Within GFN1-xTB (tight binding), TaMoPt2Se8 in P-6m2 (remark: doubtful: it relaxed to a cell whose proportions differ from the given one's by over 8%) is found to have a volume per atom of 17.3 Å³/atom. LiNbNCl in P-6m2 (at 3 GPa) was studied in GGA-PBEsol, where its volumetric strain equals -4.315 %. Al5Ta in No. 167 was studied in GGA-PBEsol, where its volume per atom equals 16.0 Å³/atom. Sn2CuAg5 in No. 6 (+2% equibiaxial strain in (001)) was studied in GGA-PBE, where its energy difference ΔE with respect to the unstrained lattice equals 3.311 meV atom⁻¹. Within GGA-PBEsol, NaMg14Nb in P-6m2 is found to have an enthalpy of formation of 0.11 eV per atom. spinel Sn3N4 (shear strain of +3.6% between the [110] and [001] directions) was studied in PET-OMat-S (machine-learned potential), where its energy difference ΔE with respect to the unstrained lattice equals 6.941 meV atom⁻¹ and its shear stress component equals 4.594 GPa. Within PET-OMat-S (machine-learned potential), BiSbSe4 in No. 63 is found to have an enthalpy of formation of -0.04 eV per atom. Within GGA-PBE, tetragonal Mn2Sb in No. 129 is found to have a cell length a of 3.902 Å, a lattice parameter c of 6.462 Å, a density of 7.818 g/cm^3, an average nearest-neighbor distance of 2.670 Å, a min. Sb–1NN distance of 2.745 Å and a maximum first-shell bond length around antimony of 2.764 Å. Experiment gives it a = 4.078, c = 6.557 Å (tetragonal Cu2Sb-type) and a density of 6.99 g/cm³ (tetragonal). Within PET-MAD-S 1.6 (machine-learned potential), AuCsF2 in No. 166 is found to have an enthalpy of formation of -1.52 eV per atom. MnSiN2 in No. 33 (+2.4% equibiaxial strain in (001)) was studied in SevenNet-0 (machine-learned potential), where its volume per atom equals 11.4 Å³/atom. As measured, unstrained MnSiN2 (Pna21) has a volume of 10.83 Å³/atom (diffraction). NiCuAl in I4mm (+2% biaxial strain in the (100) plane) was studied in SCAN, where its density of electronic states g(E) within roughly 0.2 eV on either side of the Fermi level equals 0.445 states/eV per atom and its avg. Fermi velocity vF equals 6.349 10⁵ m/s. Pb2NiWO6 in I4/m was studied in mBJ, where its magnetic moment equals 0.20 Bohr magnetons per atom. FeAsS in No. 14 (shear strain of +2.25% between the [100] and [010] directions) was studied in GGA-PBEsol, where its average nearest-neighbor distance equals 2.223 Å, its min. S–1NN distance equals 2.150 Å and its maximum first-shell bond length around sulfur equals 2.403 Å. TiZrC2 in No. 12 was studied in DFT-LDA, where its enthalpy of formation equals -0.86 eV per atom. SnTiTe4 in No. 10 was studied in GGA-PBE, where its density of electronic states g(E) within roughly 0.2 eV on either side of the Fermi level equals 0.517 states/eV per atom. CuNi6O8 in No. 225 was studied in PBE+U, where its max. atomic spin moment ms equals 1.750 μB.